DFT results

* W2ZrS5Te [P3m1]: HSE06+D3(BJ) volume per atom 19.0 Å3/atom
* triclinic C14H10Cl4FeO2S7 [P-1], external pressure of 4 GPa: rev-vdW-DF2+U highest spin magnetic moment among all atomic sites 4.018 μB
* rhombohedral UO2Cl2 [R-3m]: SevenNet-l3i5+D3(BJ) (machine-learned potential) volume per atom 19.4 Å3/atom [lab value: UO2Cl2 (Pnma): volume 20.99 Å³/atom (diffraction)]
* trigonal CuAuNiSn2 [P3m1]: PET-OMat-S (machine-learned potential) ΔEf -0.15 eV/atom
* orthorhombic CaPb2Te3 [Immm], uniaxial strain ∥ [010]: -0.5%: PET-OMat-S (machine-learned potential) total energy per atom referenced to zero strain 0.251 meV atom⁻¹, tension-positive uniaxial stress -0.474 GPa
* LaGeTaO6 [P42nm]: DFT-PBEsol computed smallest direct gap 2.691 eV
* hexagonal Pd2Sn [P63/mmc]: SCAN density of states within about 0.2 eV of the Fermi energy 0.401 states/eV per atom
* C18H8O4 [P21/c]: SevenNet-0+D3(BJ) (machine-learned potential) volume per atom 9.6 Å3/atom
* cubic Co3Ga [Pm-3m], under biaxial strain of +1% in the (001) plane: PBEsol+SOC net magnetic moment μ 0.98 μB/atom
* monoclinic MnV5B8 [C2], under biaxial strain of -0.5% in the (100) plane: hybrid DFT (HSE06) net magnetic moment μ 0.21 μB/atom
* orthorhombic WMoRuIr5 [Pmm2]: DFT (r2SCAN) ΔEf -0.29 eV/atom
* tetragonal NbTiN [P4/nmm], in the unit cell of NbCrN: BEEF-vdW density of states within about 0.2 eV of the Fermi energy 0.820 states/eV per atom